K3LiGe2Si2 [Pnma] by r²SCAN → calculated band gap 1.61 eV
Cu6Ga3P10 [P-4m2], non-spin-polarized by r2SCAN+rVV10 → calculated band gap 0.00 eV
Sc2Mn5 [P1] by r²SCAN → calculated band gap 0.00 eV
Zn2Ti3O8 [P6_3mc] by DD-RSH-CAM with spin-orbit coupling → calculated band gap 5.26 eV
ScAl3O6 [P21/c] by r²SCAN → calculated band gap 5.12 eV
Cs2AuSn [I-4c2] by HSE → calculated band gap 1.31 eV
Ga2O3 [C2/m] by DD-RSH-CAM with spin-orbit coupling → calculated band gap 5.69 eV [experiment: Ga2O3 (beta (monoclinic), C2/m): band gap 4.7 eV (XPS O 1s energy loss)]
Ni2TaSi [Pnma] by r²SCAN → calculated band gap 0.00 eV
SnGe5Si [Cc] by r²SCAN → calculated band gap 0.50 eV
PdGeTeO6 [P312] by HSE → calculated band gap 3.38 eV
SF2 [P4_2/mnm] by HSE → calculated band gap 2.48 eV
GaSn2Sb [P-421m] by r2SCAN+rVV10 → calculated band gap 0.00 eV